{"compound": "InN3", "space_group": "No. 166", "method": "r2SCAN", "volume [Å³ per atom]": 20.4}
{"compound": "Ba2SnOS3", "space_group": "Ama2", "method": "r2SCAN+rVV10", "volume [Å³ per atom]": 26.3}
{"compound": "BaDy2NiO5", "space_group": "No. 71", "method": "PBE", "volume [Å³ per atom]": 13.9, "observed": "volume = 13.75 Å³/atom (diffraction)"}
{"compound": "TiFeNiGa", "space_group": "No. 216", "method": "r2SCAN", "volume [Å³ per atom]": 12.5}